Experiment gives unstrained MgO (Fm-3m) a band gap of 7.8 eV. PBE+D3(BJ) gives B1 magnesium monoxide (-1.5% [110] uniaxial strain) a theoretical smallest direct gap of 4.836 eV.
r2SCAN gives HfNbC2 in P4/mmm an electronic density of states near the Fermi level (within about 0.2 eV) of 0.284 states/eV per atom and a mean carrier speed at the Fermi energy of 7.458 10⁵ m/s.
PBE+D3(BJ) gives In2Ga2AsSb3 in R3m an elastic modulus C44 of 22.27 GPa, a Poisson's ratio νH in the Hill approximation of 0.296, an estimated Vickers hardness (empirical correlation) of 3.350 GPa, an isotropic aggregate VP of 3.737 km s⁻¹, a transverse sound velocity vt of the polycrystalline aggregate of 2.011 km s⁻¹ and a θD from the mean sound velocity of 213.7 K.
r2SCAN gives CdHgS2 in R3m a mean atomic volume of 25.8 A^3/atom.